Sn2TiZrHf4 (space group #139) was studied in PET-OMat-S (machine-learned potential), where its shear modulus (VRH average) equals 31.36 GPa, its E_VRH equals 85.46 GPa, its C11 equals 165.8 GPa, its C12 equals 50.37 GPa, its C13 equals 93.15 GPa and its C33 equals 127.6 GPa.
CaSiAs2 (space group #122) was studied in HSE, where its volume per atom equals 24 Å^3/atom.
BaLiSb (space group #187) was studied in AM05, where its ΔH_f equals -0.9 eV per atom.
Within r²SCAN, Au3Pd (space group #139) is found to have a phonon-limited in-plane resistivity ρ_ab at 300 K of 2.614 μΩ·cm, a ρ_ph(300 K) along c of 2.360 μΩ·cm, an electron-phonon interaction constant lambda of 0.128 and an electron mean free path λ (300 K) of 44.11 nm.
Within LDA, MgC2 (space group #136) (+0.5% biaxial strain in the (001) plane) (remark: without LO-TO splitting) is found to have a highest optical phonon frequency at Γ of 1971 cm-1.
Within GGA-PBEsol, W3Ta (space group #71) is found to have a frequency of the lowest Γ-point optical mode (negative values denote imaginary frequencies) of 147.2 cm-1.
Within r²SCAN, In4P3Sb (space group R3m) (remark: without LO-TO splitting) is found to have a highest optical phonon frequency at Γ of 323 cm-1.
V4GePN2 (space group #187) was studied in GGA-PBEsol (remark: without LO-TO splitting), where its highest optical phonon frequency at Γ equals 603 cm-1.
BaHgAsH (space group P4/nmm) (-1% biaxial strain in the (001) plane) was studied in HSE (remark: doubtful: it relaxed to a cell whose proportions differ from the given one's by over 8%), where its volume per atom equals 23 Å^3/atom.
Within r2SCAN+SOC, PbGe (space group P63mc) is found to have a volume per atom of 32 Å^3/atom.
Within rVV10, VPd7 (space group I4/mmm) (-1% uniaxial strain along [110]) is found to have a density of electronic states g(E) within roughly 0.2 eV on either side of the Fermi level of 1.063 states/eV per atom.
V4Ta2C3 (space group #156) was studied in r2SCAN+SOC, where its volume per atom equals 12 Å^3/atom.
Within r²SCAN, MgSiF6 (space group #148) (remark: doubtful) is found to have a harmonic mean of the directional hole effective masses of 9.017 m₀.
Within HSE, TiAlAg2 (space group Cmcm) is found to have a volume per atom of 17 Å^3/atom.
AgLu2Mg (space group #225) was studied in PBEsol+SOC, where its ΔH_f equals -0.1 eV per atom.
Within GFN1-xTB (tight binding), B2PAs (space group P-4m2) (at 16 GPa) is found to have a volume per atom of 12 Å^3/atom.
γ-Si3N4 (space group Fd-3m) (+3.6% shear strain between [001] and [110]) was studied in GGA-PBEsol, where its calculated band gap equals 2.9 eV. Experiment gives unstrained Si3N4 (Fd-3m) a band gap of 5.05 eV.
Within MS-PBEl, YAcNa2S4 (space group #10) is found to have a volume per atom of 26 Å^3/atom.
Within BEEF-vdW, Mg4PtPdGe2 (space group P-6m2) is found to have a density of electronic states g(E) within roughly 0.2 eV on either side of the Fermi level of 0.248 states/eV per atom.
Pt2Nb (space group #227) was studied in GGA-PBEsol, where its density of electronic states g(E) within roughly 0.2 eV on either side of the Fermi level equals 1.101 states/eV per atom, its shear modulus (VRH average) equals 129.9 GPa, its E_VRH equals 335.3 GPa, its C11 equals 389.6 GPa, its C12 equals 205.6 GPa and its C44 equals 163.7 GPa.
Within vdW-DF3-opt1, PbTa2 (space group #139) is found to have a volume per atom of 20 Å^3/atom.
Within DD-r2SCANH, NbAlO4 (space group #216) (at 6 GPa) is found to have a calculated band gap of 9.3 eV.
AlSc2N3 (space group #63) was studied in GGA-PBEsol, where its bulk modulus equals 220 GPa.
D03-ordered AlFe3 was studied in HSE, where its net magnetization equals 2.2 μ_B/atom. As measured, it has a saturation moment per atom of 1.3 μB.
V4CN (space group P-3m1) was studied in GGA-PBEsol, where its bulk modulus equals 244 GPa.
Within r²SCAN, AlGa2AsSb2 (space group #156) (+1.5% uniaxial strain along [0001]) is found to have a frequency of the lowest Γ-point optical mode (negative values denote imaginary frequencies) of 48.29 cm-1.
Within BEEF-vdW, GaAl2In2N4As (space group #44) is found to have a volume per atom of 15 Å^3/atom.
AlB2-type Zn2Sc (-2% biaxial strain in the (0001) plane) was studied in r²SCAN, where its length of lattice vector a equals 4.221 Å, its c-axis lattice parameter equals 3.243 Å, its ρ_calc equals 5.832 g/cm³, its average nearest-neighbor distance equals 2.600 Å, its shortest Zn–X distance (X in the first shell) equals 2.437 Å and its maximum first-shell Zn–neighbour separation r_max equals 2.437 Å.
In3SbSe2 (space group #71) (at 0.5 GPa) was studied in PET-OMat-S (machine-learned potential) (remark: without LO-TO splitting), where its highest optical phonon frequency at Γ equals 148 cm-1.
4H-SnSe2 (space group P63mc) was studied in optB88-vdW, where its calculated band gap equals 0.1 eV. Experimentally, SnSe2 (P-3m1) has a band gap of 1.2 eV (300 K, optical absorption).
Within GGA-PBEsol, Al3GaSb4 (space group #25) is found to have a volume per atom of 29 Å^3/atom.
Within PBEsol on HSE06 bands+SOC, RbMgP (space group P4/nmm) is found to have a directionally averaged electron mobility at 300 K of 256.4 cm2/V·s, a 300 K electron mobility parallel to the basal plane of 274.4 cm2/V·s, a c-axis electron mobility at 300 K of 220.3 cm2/V·s, a μ_h (300 K, directional average) of 15.57 cm2/V·s, a basal-plane hole mobility at 300 K of 21.43 cm2/V·s and a μ_h (∥ c, 300 K) of 3.851 cm2/V·s.